GGA-PBEsol run on Hf2Sn2S5Se3 [Pm], neutral missing Se atom (site 3 of 3), supercell size: 24 atoms (remark: doubtful: the moment doesn't fit the electron count, so bands are partly filled on this k-mesh) finished: theoretical widest gap near the Fermi level = 0.522 eV, theoretical gap between filled and empty levels = 0.000 eV
revTPSS run on W2Se3Te [P-6m2], neutral antisite Te on the Se sublattice (site 1 of 3), supercell size: 36 atoms finished: theoretical widest gap near the Fermi level = 0.620 eV, theoretical gap between filled and empty levels = 0.620 eV
GGA-PBEsol run on BaGd2PdO5 [P4/mbm], Rb-for-Ba substitution, site fraction 1/4 finished: theoretical widest gap near the Fermi level = 2.180 eV, theoretical gap between filled and empty levels = 0.000 eV
BEEF-vdW run on Mg2Pb2Se3Te [P1], neutral Se interstitial, 32-atom cell finished: theoretical widest gap near the Fermi level = 1.338 eV, theoretical gap between filled and empty levels = 1.338 eV
HSE06 run on Pb4S3Te [Cm] finished: theoretical widest gap near the Fermi level = 0.821 eV, theoretical gap between filled and empty levels = 0.821 eV
LDA run on SrRuP2O8 [C2/m], Ge-for-P substitution, site fraction 1/6 (remark: doubtful: the moment doesn't fit the electron count, so bands are partly filled on this k-mesh) finished: theoretical widest gap near the Fermi level = 0.974 eV, theoretical gap between filled and empty levels = 0.000 eV
B3PW91 run on Al8PAs7 [R3] finished: theoretical widest gap near the Fermi level = 1.519 eV, theoretical gap between filled and empty levels = 1.519 eV
HSE06 run on LiCa2NTe [P4/mmm], Zn-for-Li substitution, site fraction 1/6 finished: theoretical widest gap near the Fermi level = 1.294 eV, theoretical gap between filled and empty levels = 0.000 eV
GW (G0W0@r²SCAN) run on Cd3Hg2Te5 [Cm] finished: theoretical widest gap near the Fermi level = 0.608 eV, theoretical gap between filled and empty levels = 0.608 eV
HSE06 run on CdZnO2 [Pna21], Ag substituting for Cd, 1 in 8 finished: theoretical widest gap near the Fermi level = 1.187 eV, theoretical gap between filled and empty levels = 1.187 eV, net spin moment of the cell = 1 μB, largest spin moment on one atom = 0.402 μB
HSE12s run on BeSe17 [P1] finished: theoretical widest gap near the Fermi level = 0.921 eV, theoretical gap between filled and empty levels = 0.921 eV
HSE06 run on Sc5InN6 [Pmmm], As-for-N substitution (site 2 of 4), site fraction 1/12 finished: theoretical widest gap near the Fermi level = 1.162 eV, theoretical gap between filled and empty levels = 1.162 eV
PBE0 run on MgCdZn2O4 [I-4], neutral Mg vacancy, 32-atom cell finished: theoretical widest gap near the Fermi level = 2.330 eV, theoretical gap between filled and empty levels = 2.330 eV, net spin moment of the cell = 2 μB, largest spin moment on one atom = 0.431 μB
PBEsol+D3(BJ) run on Sn3GeO8 [Pmmm] finished: theoretical widest gap near the Fermi level = 0.529 eV, theoretical gap between filled and empty levels = 0.529 eV
HSE06 run on stannite Cu2ZnSiTe4 [I-42m] finished: theoretical widest gap near the Fermi level = 1.044 eV, theoretical gap between filled and empty levels = 1.044 eV [measured: band gap 1.47 eV (tetragonal)]
HSE06 run on chalcopyrite CuAlTe2, P-for-Cu substitution, site fraction 1/8 (remark: doubtful) finished: theoretical widest gap near the Fermi level = 0.525 eV, theoretical gap between filled and empty levels = 0.525 eV [measured: undoped CuAlTe2 (I-42d): band gap 2.06 eV]
B1WC run on HgZnSSe [Cm] finished: theoretical widest gap near the Fermi level = 0.639 eV, theoretical gap between filled and empty levels = 0.639 eV
HSE06 run on tetragonal Cu2CdGeSe4 (remark: doubtful) finished: theoretical widest gap near the Fermi level = 0.925 eV [measured: band gap 1.29 eV (α, stannite type)]
HSE06 run on CdZnSe2 [I-42d], Sb-for-Se substitution, site fraction 1/16 (remark: doubtful) finished: theoretical widest gap near the Fermi level = 0.801 eV, net spin moment of the cell = 1 μB [measured: undoped CdZnSe2 (alloy, F-43m): band gap 2.1 eV (experimental value quoted from Adachi's 2009 compilation)]
LDA run on BeCd4Te5 [Cm], S-for-Te substitution (next to 1 Be), site fraction 1/15 finished: theoretical widest gap near the Fermi level = 0.670 eV, theoretical gap between filled and empty levels = 0.670 eV
r²SCAN+rVV10 run on PbO [P63mc], Bi-for-Pb substitution (site 2 of 2), site fraction 1/16 finished: theoretical widest gap near the Fermi level = 1.635 eV, theoretical gap between filled and empty levels = 0.000 eV [measured: undoped PbO (phase not stated): band gap 2.8 eV]
HSE06+D3(BJ) run on 2H-SnS2 [P-3m1], Ta-for-Sn substitution, site fraction 1/9 (remark: doubtful) finished: theoretical widest gap near the Fermi level = 1.151 eV, net spin moment of the cell = 1 μB [measured: undoped SnS2 (CdI2 type, P-3m1): band gap 2.21 eV (single crystal, 300 K, indirect, allowed transitions, optical absorption)]
HSE06 run on Ca2AlGeP [P-1] finished: theoretical widest gap near the Fermi level = 0.464 eV, theoretical gap between filled and empty levels = 0.464 eV
r²SCAN run on GaAl2P3 [P31m], Ge substituting for Ga, 1 in 6 finished: theoretical widest gap near the Fermi level = 1.404 eV, theoretical gap between filled and empty levels = 0.000 eV
r²SCAN+rVV10 run on Ag2ZnSiO4 [Pc], Cd substituting for Zn, 1 in 4 finished: theoretical widest gap near the Fermi level = 0.812 eV, theoretical gap between filled and empty levels = 0.812 eV
mBEEF run on HfSnS2Se2 [C2/m], P-for-S substitution (next to 3 Sn), site fraction 1/8 (remark: doubtful) finished: theoretical widest gap near the Fermi level = 0.654 eV
RS-DDH run on Fr3LuF6 [I4/m] finished: theoretical widest gap near the Fermi level = 9.535 eV, theoretical gap between filled and empty levels = 9.535 eV
HSE06 run on In2Ga6Se7S, Te-for-Se substitution (site 1 of 7) in a sheet, site fraction 1/14 finished: theoretical widest gap near the Fermi level = 2.505 eV, theoretical gap between filled and empty levels = 2.505 eV
r²SCAN+rVV10 run on InGa2AlP4 [Pmm2], Ge-for-In substitution, site fraction 1/4 finished: theoretical widest gap near the Fermi level = 1.231 eV, theoretical gap between filled and empty levels = 0.000 eV
HSE06 run on RbAgO2 [Cmcm], Cl-for-O substitution, site fraction 1/16 finished: theoretical widest gap near the Fermi level = 1.787 eV, theoretical gap between filled and empty levels = 1.787 eV, net spin moment of the cell = 1 μB, largest spin moment on one atom = 0.393 μB
r²SCAN+SOC run on CdCN2 [R-3m], Sr-for-Cd substitution, site fraction 1/13 finished: theoretical widest gap near the Fermi level = 2.810 eV, theoretical gap between filled and empty levels = 2.810 eV
GW (G0W0@r²SCAN) run on La2Sn2O7 pyrochlore, Nb-for-Sn substitution, site fraction 1/8 finished: theoretical widest gap near the Fermi level = 3.207 eV, theoretical gap between filled and empty levels = 1.278 eV [measured: undoped La2Sn2O7 (pyrochlore, Fd-3m): band gap 4.5 eV]